Calculated properties

Within DFT (PBE), AlYN$_{2}$ [P3m1] is found to have an elastic tensor component C$_{13}$ of 106.9 GPa, an elastic tensor component C$_{33}$ of 201.9 GPa, an elastic tensor component C$_{44}$ of 30.29 GPa, an isotropic Poisson ratio (VRH) of 0.357, a longitudinal sound velocity v$_{l}$ (polycrystalline) of 6.720 km s⁻¹ and a transverse wave speed c$_{T}$ in a polycrystalline solid of 3.173 km s⁻¹.
Within SevenNet-l3i5 (machine-learned potential), ScBi2AlO6 [R3] (remark: without LO-TO splitting) is found to have an ω$_{max}$(Γ) of 670 cm^-1.
Within DFT (PBE), Sb$_{4}$Bi$_{3}$Br$_{3}$ [C2/m] (under 4 GPa) is found to have a cell length a of 22.45 Å, a b-axis lattice constant of 3.924 Å, a length of lattice vector c of 6.905 Å, a density of 7.464 g cm⁻³, an average nearest-neighbour interatomic distance of 3.024 Å and a shortest Bi–neighbor distance in the first coordination shell of 3.022 Å.
Ge2S3Te [R-3m] was studied in SevenNet-l3i5 (machine-learned potential), where its elastic tensor component C$_{44}$ equals 18.31 GPa, its isotropic Poisson ratio (VRH) equals 0.318, its longitudinal sound velocity v$_{l}$ (polycrystalline) equals 3.774 km s⁻¹, its transverse wave speed c$_{T}$ in a polycrystalline solid equals 1.950 km s⁻¹ and its θ$_{D}$^el equals 230.3 K.
Within DFT (LDA), ScP$_{2}$S$_{4}$Cl [P4/mmm] (remark: doubtful: it includes the strain energy of another functional's geometry) is found to have a formation energy of -0.6 eV per atom.
Within TPSS, TiSiO$_{4}$ [Cmmm] ((010) plane strained biaxially by -1.6%) is found to have a computed E$_{gap}$ of 1.3 eV.
Within DFT (r2SCAN), wolframite-type WNiO$_{4}$ ([100] axis strained uniaxially by +3%) (remark: not the ground state) is found to have a V/N of 11 Å³/atom. In experiments on unstrained WNiO4 (P2/c), the volume is 10.65 Å³/atom (diffraction).
Ti$_{2}$TaHf$_{3}$N$_{6}$ [C2/m] ((001) plane strained biaxially by -3%) was studied in PET-OMAD-S (machine-learned potential), where its V/N equals 10 Å³/atom.
KO [P$\bar{6}$2m] was studied in DFT (r2SCAN) (remark: doubtful), where its hole effective mass (harmonic mean over directions) equals 6.127 m₀.
Within B3LYP, β-Ge$_{3}$N$_{4}$ ([1$\bar{1}$00] axis strained uniaxially by +0.75%) is found to have a computed E$_{gap}$ of 4.0 eV.
Within DFT (PBE), B3 AlSb ((111) plane strained biaxially by -1.2%) is found to have a V/N of 30 Å³/atom. Experimentally, unstrained AlSb (F-43m) has a volume of 28.86 Å³/atom (diffraction).
Ti$_{2}$CS$_{2}$ [I4/mmm] ((001) plane strained biaxially by -1%) was studied in optB88-vdW (remark: doubtful), where its N(E) within ~0.2 eV of E$_{F}$ equals 0.223 states/eV per atom.
scacchite (MnCl$_{2}$) (lattice fixed to that of CdCl$_{2}$) was studied in LDA+U, where its largest local magnetic moment (spin contribution) equals 4.628 μB.
Within DFT (PBE), Mn5Pd10In4Sb [R-3m] is found to have a cell length a of 4.541 Å and a length of lattice vector c of 55.64 Å.
Within HSE06@PBE, defect chalcopyrite CdAl2S4 [I-4] (at 4 GPa) is found to have a computed minimum direct energy gap of 4.213 eV. Experiment gives CdAl2S4 (tetragonal, I-4) at ambient pressure a band gap of 4.2 eV (approximate).
Within GFN1-xTB (tight binding), AlGa$_{5}$As$_{6}$ [R3] is found to have a V/N of 24 Å³/atom.